| compound | symmetry | case | method | remark | result | experiment |
|---|---|---|---|---|---|---|
| indium | Im-3m, no. 229 | - | DFT (r2SCAN) | - | volume 27 Å^3/atom | In (I4/mmm): volume = 25.49 Å³/atom (diffraction) |
| SnSi2Ge3 | Imm2, no. 44 | - | SevenNet-0 (machine-learned potential) | - | lowest optical-branch frequency at the BZ center (negative for an imaginary mode) 66.69 cm-1 | - |
| Zn3MgHg2Se6 | P1, no. 1 | - | MACE-MPA-0 (machine-learned potential) | - | volume 26 Å^3/atom | - |
| ordered Sn0.5Ge0.5S0.75Te0.25 | Pm, no. 6 | - | rSCAN | doubtful: it includes the strain energy of another functional's geometry | formation energy from the elements -0.3 eV/atom | - |
| L11 PtPd | R-3m | (11-20) surface, 9.6 Å film | DFT-PBE | doubtful: it includes the strain energy of another functional's geometry | specific surface energy 1.8 J m⁻² | - |
| ordered Ga0.75Al0.25As0.75Sb0.25 | Pmm2, no. 25 | - | HSE06@PBE | - | calculated energy gap 1.0 eV | - |
| B2 ruthenium aluminide | Pm-3m, no. 221 | Ni(Ru), 1/16 substitution | SevenNet-l3i5 (machine-learned potential) | - | ΔE_sub -0.2 eV | - |
| RbAuI3 | C2/m | (100) surface, 11.7 Å film | DFT (r2SCAN) | - | average nearest-neighbour interatomic distance 2.851 Å; vertical distance between the film's topmost and bottommost nuclei 11.45 Å; shortest interatomic distance 2.591 Å | - |
| ordered GaTe0.5Se0.25S0.25 | P3m1, no. 156 | - | vdW-DF-cx | - | calculated energy gap 0.4 eV | - |
| antiperovskite InSc3N | Pm-3m, no. 221 | - | optB88-vdW | - | calculated energy gap 0.0 eV | - |
| MnP-type chromium phosphide (0 0 1) surface | - | d_slab = 5.9 Å | DFT-PBE | - | specific surface energy 2.1 J m⁻² | - |
| wurtzite CdSe | P63mc | (10-10) surface, 3.8 Å film | DFT (r2SCAN) | - | calculated energy gap 2.1 eV | bulk CdSe (wurtzite, P63mc): band gap = 1.73 eV (at Γ) |
| AuP2I | Pmma, no. 51 | - | rVV10 | - | D(E) averaged from about 0.4 eV below to about 0.4 eV above EF 0.511 states/eV per atom | - |
| NaBi | P4/mmm | (110) surface, 12.2 Å film | optB88-vdW | - | calculated energy gap 0.0 eV | bulk NaBi (L1_0, P4/mmm): band gap = 0 eV (a metal, no gap) |
| In2SeS | P3m1 | sheet, 4 layers | PBE+D3(BJ) | doubtful | electron affinity 5.2 eV | - |
| L12-ordered PtFe3 (1 1 1) surface | - | d_slab = 8.5 Å | DFT-PBE | - | net magnetization 2.1 μB/atom | - |
| tantalum carbide (11-20) surface | P63mc, no. 186 | d_slab = 8.6 Å | DFT (LDA) | - | calculated energy gap 0.0 eV | - |
| ZnSn2O3 | P21/m, no. 11 | sheet, 1-layer-thick film | PBE+D3 | - | electron affinity 2.8 eV | - |
| Hf2TiS6 | C2/m | sheet, 2 layers | GLLB-SC | - | calculated direct band gap 1.378 eV | - |
| Na3ClI2 (11-20) surface | P-3m1, no. 164 | d_slab = 8.8 Å | rVV10 | doubtful: it includes the strain energy of another functional's geometry | specific surface energy 0.3 J m⁻² | - |
| AlGaInSb3 (1 0 0) surface | Imm2, no. 44 | d_slab = 8.9 Å | DFT-PBEsol | - | calculated direct band gap 0.598 eV | - |
| zincblende gallium antimonide | - | - | PET-MAD-S 1.6+D3(BJ) (machine-learned potential) | - | volume 28 Å^3/atom | - |
| PtNiSi2 | Pmn21 | Al substituting for Ni, 1 in 8 | DFT (r2SCAN) | - | D(E) averaged from about 0.4 eV below to about 0.4 eV above EF 0.317 states/eV per atom | - |
| scandium aluminate | Cm, no. 8 | - | DFT (LDA) | - | calculated energy gap 4.3 eV | - |
| wurtzite indium arsenide (11-20) surface | - | d_slab = 8.7 Å | rev-vdW-DF2 | - | electron affinity 4.4 eV | InAs (zincblende, F-43m): electron affinity = 4.9 eV (298 K) |
| MnCoFe2 (1 1 0) surface | P4/mmm, no. 123 | d_slab = 3.9 Å | DFT-PBEsol | - | D(E) averaged from about 0.2 eV below to about 0.2 eV above EF 1.425 states/eV per atom; spin polarization ratio near the Fermi energy -35.87 %; highest spin magnetic moment among all atomic sites 2.916 μ_B | - |
| epsilon-InAu3 (1 0 0) surface | - | d_slab = 4.7 Å | DFT-PBEsol | - | specific surface energy 0.8 J m⁻² | - |
| CoFeBaAs2 (1 0 0) surface | I-4m2, no. 119 | d_slab = 7.8 Å | optB86b-vdW | doubtful: it includes the strain energy of another functional's geometry | specific surface energy 1.3 J m⁻² | - |
| NbTaN | Cm, no. 8 | - | DFT-PBEsol | - | lattice constant a 5.261 Å; unit cell dimension b 9.114 Å; c lattice constant 4.935 Å; conventional unit-cell parameter β 90.01 deg | - |
| tantalum disulfide | - | Va(S)⁰ in a sheet, 36-site supercell, μ_Ta at the Ta-rich limit | rev-vdW-DF2 | doubtful: it includes the strain energy of another functional's geometry | ΔEf 0.7 eV | - |
| TaZrN2 (0 1 0) surface | C2/m, no. 12 | d_slab = 7.6 Å | DFT-PBEsol | - | calculated energy gap 0.0 eV | - |
| ordered Cd2.5Zn0.5PBi | Cmmm, no. 65 | - | DFT-PBEsol | - | volume 27 Å^3/atom | - |